Calculations on P on the O site (2-fold site) in VInO4-V (3.12% P) with PBEsol+U (remark: doubtful: the cells may differ in a second way, such as a distortion that only some of them made, so their differences needn't come from the stated change) yield a calculated widest gap near the Fermi level of 0.875 eV and a calculated gap between filled and empty levels of 0.875 eV.

Calculations on a neutral Sc-site vacancy (site 1 of 2) in In3Sc2YN6 [P4mm, no. 99] (48-atom cell) with HSE06 yield a calculated widest gap near the Fermi level of 0.696 eV, a calculated gap between filled and empty levels of 0.000 eV, a net spin moment of the cell of 3 μB and a largest spin moment on one atom of 0.682 μB.

Calculations on F substituting for O in Na2H4AlO4Cl [P4/nmm] (1 in 16) with HSE06 yield a calculated widest gap near the Fermi level of 5.986 eV and a calculated gap between filled and empty levels of 0.000 eV.

Calculations on Ta2Ca2O7 [Fd-3m, no. 227] with HSE12s yield a calculated widest gap near the Fermi level of 3.810 eV and a calculated gap between filled and empty levels of 3.810 eV.

With HSE06, we obtain for In2PSb [Pm, no. 6] a calculated widest gap near the Fermi level of 0.307 eV and a calculated gap between filled and empty levels of 0.307 eV.

Calculations on Er on the vanadium site in V2Ba3O8 [R-3m, no. 166] (1 in 8) with r2SCAN (remark: doubtful) yield a calculated widest gap near the Fermi level of 1.364 eV. Measurements on undoped V2Ba3O8 (rhombohedral, R-3m) find an optical gap of 4.0 eV (fundamental absorption boundary, optical absorption).

With PBEsol, we obtain for Ge on the As site in AlGa3P2As2 [Amm2, no. 38] (1 in 8) a calculated widest gap near the Fermi level of 0.807 eV and a calculated gap between filled and empty levels of 0.000 eV.

With HSE06, we obtain for Pt on the Al site in AlAgS2 [P3m1, no. 156] (1 in 9) a calculated widest gap near the Fermi level of 1.864 eV, a calculated gap between filled and empty levels of 0.000 eV, a net spin moment of the cell of 1 μB and a largest spin moment on one atom of 0.448 μB. Experiment gives undoped AlAgS2 (chalcopyrite, I-42d) a band gap of 3.13 eV.

With HSE06, we obtain for Zn2CdMg2O5 [I-4m2, no. 119] a calculated widest gap near the Fermi level of 2.725 eV and a calculated gap between filled and empty levels of 2.725 eV.

With mBJ, we obtain for Cd substituting for Pt in 1T-PtS2 [P-3m1] (1 in 9) a calculated widest gap near the Fermi level of 0.578 eV and a calculated gap between filled and empty levels of 0.000 eV. When undoped PtS2 (P-3m1) is measured, the band gap is 0.95 eV (layer-type structure).

With HSEsol, we obtain for neutral interstitial O in BaH4O3 [Pmc21, no. 26] (32-atom cell) a calculated widest gap near the Fermi level of 5.674 eV and a calculated gap between filled and empty levels of 5.674 eV.

With HSE06, we obtain for Ti2Pt2InBi [Fdd2] a calculated widest gap near the Fermi level of 1.195 eV and a calculated gap between filled and empty levels of 1.195 eV.

Calculations on Nb on the Te site in TeO3 [P6322, no. 182] (1 in 12) with HSE06 (remark: doubtful: the cells may be in different spin or electronic states, so their differences needn't come from the stated change) yield a calculated widest gap near the Fermi level of 1.476 eV and a calculated gap between filled and empty levels of 0.304 eV. In the lab, undoped TeO3 (VF3-type rhombohedral (phase I, beta-TeO3), R-3c) shows a band gap of 3.25 eV (powder).

With r2SCAN, we obtain for neutral antisite Nb on the Ga sublattice in NbGaO4 [I41md, no. 109] (36-atom cell) a calculated widest gap near the Fermi level of 1.998 eV and a calculated gap between filled and empty levels of 0.297 eV.

With DD-r²SCANH, we obtain for O on the F site in HgScCsF6 [P312, no. 149] (5.56% O) a calculated widest gap near the Fermi level of 7.469 eV, a calculated gap between filled and empty levels of 7.469 eV, a net spin moment of the cell of 1 μB and a largest spin moment on one atom of 0.917 μB.

Calculations on zinc-blende GaP with LDA yield a calculated widest gap near the Fermi level of 1.544 eV and a calculated gap between filled and empty levels of 1.544 eV. When it is measured, the band gap is 2.26 eV (cubic, 300 K).